Computed values

With DFT-PBEsol, we obtain for MgHfF6 [C2/m] an incompressibility of 62 GPa. Calculations on BeZnSi2As4 [I-42m] with DFT (r2SCAN) yield an average volume per atom of 20.1 Å³/atom. With GW (G0W0 from r2SCAN), we obtain for Li2MgI4 [C2/m] a calculated Eg^dir of 5.406 eV. With optB88-vdW, we obtain for GaSBr [Pmn2_1] an average volume per atom of 26.0 Å³/atom. Calculations on Au4CuSn3 [Pmm2] with DFT (LDA) (remark: doubtful: it relaxed to a cell whose proportions differ from the given one's by over 8%) yield an electronic density of states near the Fermi level (within about 0.2 eV) of 0.304 states/eV per atom. With SevenNet-0 (machine-learned potential), we obtain for Cu6AlGe [P-6m2] (remark: without LO-TO splitting) a highest-frequency Γ mode without LO–TO splitting of 273 cm^-1. With PET-MAD-S 1.6 (machine-learned potential), we obtain for Ta3Ti2W [Cmmm] a lowest ω_opt(Γ) (< 0 if imaginary) of 50.06 cm^-1. Calculations on ScLiSTe [R-3m] with DFT-PBEsol yield a calculated Eg of 1.30 eV. Calculations on CdZn2WAs4 [I-42m] (on the lattice of MgZn2WAs4) with hybrid DFT (HSE06) yield an electronic density of states near the Fermi level (within about 0.2 eV) of 0.064 states/eV per atom. Calculations on IrSnTe4 [P-1] with DFT (LDA) yield an average volume per atom of 26.7 Å³/atom. With WC, we obtain for barium diselenide [I4/mcm] a calculated Eg of 0.68 eV. Calculations on La2SeO5 [Aem2] with HSE06+D3(BJ) yield a lowest ω_opt(Γ) (< 0 if imaginary) of -42.57 cm^-1. Calculations on MgPtCu4 [F-43m] with hybrid DFT (HSE06) yield a calculated Eg of 0.00 eV. With PET-OMAD-S (machine-learned potential), we obtain for ordered HgSe0.625Te0.375 [P3m1] an enthalpy of formation of -0.16 eV atom⁻¹. With hybrid DFT (HSE06), we obtain for Cd4S2SeTe [R3m] a calculated Eg^dir of 0.755 eV and a hole effective mass (harmonic mean over directions) of 0.312 mₑ. Calculations on Cd2GeSiN4 [I-4] with GAM yield an average volume per atom of 13.0 Å³/atom. Calculations on ordered InSe0.25S0.75 [Cm] (-0.5% biaxial strain in the (100) plane) with DFT (LDA) yield a calculated Eg^dir of 0.593 eV. Calculations on cristobalite-type aluminium orthophosphate [I-4] with PET-MAD-S 1.6 (machine-learned potential) yield an average volume per atom of 15.5 Å³/atom. Experimentally, AlPO4 (P3121) has a volume of 12.89 Å³/atom (diffraction). With DFT-PBEsol, we obtain for BaCaPCl [R3m] a c13 of 21.90 GPa, a c33 of 47.21 GPa, a c44 of 16.11 GPa, a Hill-averaged Poisson ratio of 0.288, a polycrystalline longitudinal sound velocity of 4.003 km s⁻¹ and a vt (polycrystal) of 2.184 km s⁻¹. Calculations on Cs2MgH4 [I4/mmm] with r2SCAN+D4 yield an average volume per atom of 19.1 Å³/atom. When Cs2MgH4 (Pnma) is measured, the volume is 23.59 Å³/atom (diffraction). Calculations on KNaTiWN4 [I-4] with MACE-MPA-0 (machine-learned potential) yield an incompressibility of 42 GPa. With GFN1-xTB (tight binding), we obtain for zinc-blende GaN [F-43m] (+1.2% biaxial strain in the (110) plane) an E(ε) − E(0) of 2.294 meV per atom and an average in-plane normal stress (+ tensile, − compressive) of 2.318 GPa. Calculations on Na2TiCrTe4 [P2/m] with optB88-vdW (remark: doubtful) yield an electronic density of states near the Fermi level (within about 0.2 eV) of 0.452 states/eV per atom. With optB86b-vdW, we obtain for Rh4NiPtAl6 [I4/mmm] (remark: doubtful: it includes the strain energy of another functional's geometry) an enthalpy of formation of -0.96 eV atom⁻¹. With AM05, we obtain for HfTa2Ru3 [P4/mmm] (on the lattice of HfZr2Ru3) an electronic density of states near the Fermi level (within about 0.2 eV) of 1.284 states/eV per atom. Calculations on Zn2VO4 [C2/m] with MACE-MPA-0 (machine-learned potential) yield a lowest ω_opt(Γ) (< 0 if imaginary) of 67.26 cm^-1. With DFT-PBEsol, we obtain for AlSbF6 [C2/m] a calculated Eg of 4.60 eV. With mBJ, we obtain for Sc3GaN4 [Cmmm] (-1.5% biaxial strain in the (010) plane) a calculated Eg^dir of 1.496 eV. With r2SCAN+D3(BJ)-ATM, we obtain for gallium sesquioxide [R-3] an average volume per atom of 10.0 Å³/atom. In the lab, Ga2O3 (C2/m) shows a volume of 10.44 Å³/atom (273 K, diffraction). With PBEsol+U, we obtain for Co2P2SeS [P2_1] an isotropic shear modulus μ (Hill approximation) of 125.7 GPa, a Young's modulus (Voigt–Reuss–Hill average) of 298.0 GPa, a highest Γ-point phonon frequency of the simulation cell of 456.4 cm^-1, a ΔE_mix vs. P213 CoPS and P213 CoPSe of 14.64 meV per atom, a Hill-averaged Poisson ratio of 0.185 and a polycrystalline longitudinal sound velocity of 7.382 km s⁻¹. With DFT-PBEsol, we obtain for TaRu [P4/nmm] an in-plane ρλ product of 7.808 10⁻¹⁶ Ω m² and a c-axis resistivity scaling figure of merit (ρ0λ) of 17.37 10⁻¹⁶ Ω m². With DFT-PBEsol, we obtain for BaLiMg2 [P4/mmm] a c44 of 13.86 GPa.